Simulation summary

NbWMo3 (Fmm2); GGA-PBEsol; length of lattice vector a 3.158 angstrom; b 4.472 angstrom; lattice parameter c 22.35 angstrom; density 11.88 g/cm3; nearest-neighbor distance averaged over all atoms 2.711 angstrom; shortest Mo–neighbor distance in the first coordination shell 2.700 angstrom
AgInAsCl (P3m1), +1% (0001) biaxial strain; LDA; cell volume per atom 27 Å^3/atom
chalcopyrite CuAlSe2; GGA-PBE; cell volume per atom 22 Å^3/atom [observed: volume = 21.54 Å³/atom (diffraction)]
ordered Ge0.75Si0.25 (P-4m2); PET-OMAD-S (machine-learned potential); elastic stiffness constant C44 53.03 GPa; Hill-averaged Poisson ratio 0.247; Vickers hardness (empirical model) 6.450 GPa; longitudinal acoustic velocity (polycrystalline average) 5.226 km s⁻¹; transverse sound velocity vt of the polycrystalline aggregate 3.031 km s⁻¹; Debye temperature derived from elastic moduli 357.6 K
Ni3TlO4 (I4/m); r²SCAN; maximum local spin moment 0.010 μ_B
ordered Si0.375Ge0.625 (P-43m); GFN1-xTB (tight binding) (remark: without LO-TO splitting); highest optical phonon frequency at Γ 327 cm⁻¹
ZrOSe (F-43m); MACE-MPA-0 (machine-learned potential); cell volume per atom 18 Å^3/atom
Rb2CaH2Cl2 (P4/mmm); r2SCAN+D3(BJ); formation energy from the elements -1.5 eV per atom
rocksalt InSb (Fm-3m); LDA; cell volume per atom 27 Å^3/atom [observed: InSb (F-43m): volume = 33.98 Å³/atom (diffraction)]
Ti3CrW2N6 (P-6); MACE-MPA-0 (machine-learned potential); Voigt–Reuss–Hill shear modulus 62.06 GPa; Hill-averaged Young's modulus 172.4 GPa; elastic stiffness constant C11 308.3 GPa; elastic stiffness constant C12 256.2 GPa; elastic stiffness constant C13 174.6 GPa; elastic stiffness constant C33 531.8 GPa
CuCo3PtNi3 (P-4m2); MACE-MPA-0 (machine-learned potential); formation energy from the elements 0.0 eV per atom
Nb2O5 (Cmmm), uniaxial strain ε = +1.2% along [100]; revPBE; calculated minimum direct energy gap 2.010 eV [observed: unstrained Nb2O5 (orthorhombic, Pbam): band gap = 3.5 eV]